Benchmark for K4HgP2 (R-3m)

### Volume
| source | value | notes |
|---|---|---|
| experiment | 35.78 Å³/atom | diffraction |
| DFT (LDA) | 33.03 Å³/atom | calculated |
| DFT (PBE) | 36.61 Å³/atom | calculated |
| DFT (PBEsol) | 34.9 Å³/atom | calculated |
| rev-vdW-DF2 | 35.39 Å³/atom | calculated |
| AM05 | 35.44 Å³/atom | calculated |
| r2SCAN+D3 | 34.77 Å³/atom | calculated |
| SevenNet-l3i5 (machine-learned potential) | 36.55 Å³/atom | calculated |
| DFT (r2SCAN) | 35.77 Å³/atom | calculated |
| hybrid DFT (HSE06) | 36.16 Å³/atom | calculated |
| PET-OMat-S (machine-learned potential) | 36.57 Å³/atom | calculated |
| HSE06+D3 | 33.48 Å³/atom | calculated |
| r2SCAN+rVV10 | 34.96 Å³/atom | calculated |
| PET-OMAD-S (machine-learned potential) | 34.73 Å³/atom | calculated |
| CHGNet 0.3.0 (machine-learned potential) | 35.82 Å³/atom | calculated |